Simulation summary

compound, space group, case, functional, ionization potential (IP) [eV], lab value
MgCd2Zn2Te5, R3m, "(11-20) surface, slab thickness = 8.9 Å", DFT (LDA), 5.51, -
Zn5SeTe4, R3m, "(11-20) surface, 4.2 Å film", DFT-r2SCAN, 5.69, -
Sc2GaN3, P-3m1, "(10-10) surface, slab thickness = 8.2 Å", DFT-PBE, 4.25, -
PbSn2O3, P21/m, "sheet, 2 layers", r2SCAN+rVV10, 4.33, -
Ge3SSeTe, Cm, "(010) surface, slab thickness = 4.0 Å", DFT (LDA), 5.12, -
Li2IrReO6, R-3, "(11-20) surface, 5.1 Å film", HSE06@PBE, 5.87, -
SnGeSTe, Cm, "(010) surface, slab thickness = 4.2 Å", DFT-PBE, 4.86, -
SnSiGe2, Fmm2, "(010) surface, 4.9 Å film, hydrogen-capped", PBE+D3, 5.05, -
orthorhombic GeS, Pnma, "sheet, 2 layers", PBE0@PBE, 5.49, "GeS (orthorhombic layered, Pnma): ionisation energy = 5.74 eV (XPS)"
Hf4ZrSe10, C2/m, "nanosheet, 1 ML", DFT (LDA), 5.73, -
Sn2SSe, Pmn21, "(100) surface, 8.2 Å film", vdW-DF, 5.14, -
ZnGePAs, R3m, "(11-20) surface, 3.9 Å film", PBE+D3, 5.37, -